First-principles data

orthorhombic intermetallic Mg5TiGa2 (space group #21) | DFT (r2SCAN) | average DOS within approximately ±0.2 eV of the Fermi level 0.446 states/eV per atom | spin polarisation in the vicinity of the Fermi level -9.98 % | largest local spin magnetic moment μ_spin 1.460 μB
NiAs-type PdTe, (0001) plane strained biaxially by +0.5% | N12 | average DOS within approximately ±0.2 eV of the Fermi level 0.509 states/eV per atom | mean Fermi speed 5.897 10⁵ m/s | strain energy per atom 0.473 meV/atom | average in-plane stress (tensile positive) 0.867 GPa
monoclinic silver platinum germanide (AgPt7Ge2) (space group #8) | DFT-PBEsol (remark: doubtful) | average DOS within approximately ±0.2 eV of the Fermi level 0.496 states/eV per atom
hcp In | DFT-PBEsol | average DOS within approximately ±0.2 eV of the Fermi level 0.476 states/eV per atom | mean Fermi speed 13.35 10⁵ m/s | unscreened plasma energy averaged over polarisation directions 10.08 eV | ωp (basal plane) 9.718 eV | Drude plasma frequency for light polarized along c 10.76 eV | (ρλ)_avg over directions 7.310 10⁻¹⁶ Ω m²; vs experiment: In (I4/mmm): plasma energy = 10.9 eV (unrestricted Drude plus two-Lorentz fit)
tetragonal titanium tantalum germanide (TiTaGe) (space group #139) | HSE12+SOC | average DOS within approximately ±0.2 eV of the Fermi level 0.370 states/eV per atom
tetragonal intermetallic HfPd3Zn2 (space group #123), same cell size and shape as NbPd3Zn2 | optB86b-vdW | average DOS within approximately ±0.2 eV of the Fermi level 0.383 states/eV per atom
tetragonal intermetallic PtSn2 (space group #140) | AM05 | average DOS within approximately ±0.2 eV of the Fermi level 0.500 states/eV per atom
trigonal Mo3Se4Te2 (space group #164) | r2SCAN+rVV10 | average DOS within approximately ±0.2 eV of the Fermi level 0.313 states/eV per atom
ScZrTi2Sb2 (space group I4mm) | DFT (r2SCAN) | average DOS within approximately ±0.2 eV of the Fermi level 0.772 states/eV per atom
tetragonal molybdenum iron indium nitride (MoFe2InN) (space group #123) | DFT (LDA) | average DOS within approximately ±0.2 eV of the Fermi level 0.656 states/eV per atom | spin polarisation in the vicinity of the Fermi level -54.79 % | largest local spin magnetic moment μ_spin 1.841 μB
cubic intermetallic V3Al (space group #223) | hybrid DFT (HSE06) | average DOS within approximately ±0.2 eV of the Fermi level 0.676 states/eV per atom | spin polarisation in the vicinity of the Fermi level -59.27 % | largest local spin magnetic moment μ_spin 0.556 μB
orthorhombic intermetallic TaPt2 (space group #71), shear strain of +2.4% between the [100] and [010] directions | TM | average DOS within approximately ±0.2 eV of the Fermi level 0.513 states/eV per atom | mean Fermi speed 6.152 10⁵ m/s | strain energy per atom 4.744 meV/atom | τ 4.066 GPa
L12 HfPt3 | r2SCAN+rVV10 | average DOS within approximately ±0.2 eV of the Fermi level 0.053 states/eV per atom
tetragonal intermetallic MoPtNi2 (space group #139) | HSE12s | average DOS within approximately ±0.2 eV of the Fermi level 0.554 states/eV per atom | mean Fermi speed 4.966 10⁵ m/s
orthorhombic barium tin zinc antimonide (BaSnZnSb2) (space group #36) | hybrid DFT (HSE06) | average DOS within approximately ±0.2 eV of the Fermi level 0.078 states/eV per atom | isotropic shear modulus μ (Hill approximation) 22.08 GPa | aggregate Young's modulus Y (VRH) 54.83 GPa | VRH Poisson's ratio 0.241 | longitudinal sound velocity vl (polycrystalline) 3.304 km/s | aggregate shear-wave velocity VS 1.929 km/s
rhombohedral intermetallic LaPt2Sn (space group #166), same cell size and shape as LaPt2Ga | BLYP+SOC | average DOS within approximately ±0.2 eV of the Fermi level 0.572 states/eV per atom | mean Fermi speed 5.613 10⁵ m/s
rhombohedral intermetallic Ru2AlCu (space group #166) | DFT (r2SCAN) | average DOS within approximately ±0.2 eV of the Fermi level 0.939 states/eV per atom | mean Fermi speed 2.672 10⁵ m/s
SrPd2In (space group P63/mmc), +1% uniaxial strain along [11-20], other dimensions held | DFT-PBEsol | average DOS within approximately ±0.2 eV of the Fermi level 0.480 states/eV per atom | strain energy per atom 0.755 meV/atom | tension-positive uniaxial stress 1.169 GPa
monoclinic In2Al2N3Sb (space group #6) | hybrid DFT (HSE06) | average DOS within approximately ±0.2 eV of the Fermi level 0.078 states/eV per atom
Zr3Pt (space group Pm-3n), on the lattice of Ti3Pt | DFT (r2SCAN) (remark: doubtful: the average over energy may be far from the value at the Fermi level itself, and can even change the other way) | average DOS within approximately ±0.2 eV of the Fermi level 0.920 states/eV per atom
monoclinic NbW2CN2 (space group #8) | BEEF-vdW | average DOS within approximately ±0.2 eV of the Fermi level 0.325 states/eV per atom
Ti2Ga3N5 (space group Imm2), on the lattice of Sc2Ga3N5 | rev-vdW-DF2 | average DOS within approximately ±0.2 eV of the Fermi level 0.410 states/eV per atom
cubic intermetallic YLaAl4 (space group #216) | WC | average DOS within approximately ±0.2 eV of the Fermi level 0.704 states/eV per atom
tetragonal intermetallic ZrHfAg (space group #129), same cell size and shape as ZrTaAg | rev-vdW-DF2 | average DOS within approximately ±0.2 eV of the Fermi level 1.223 states/eV per atom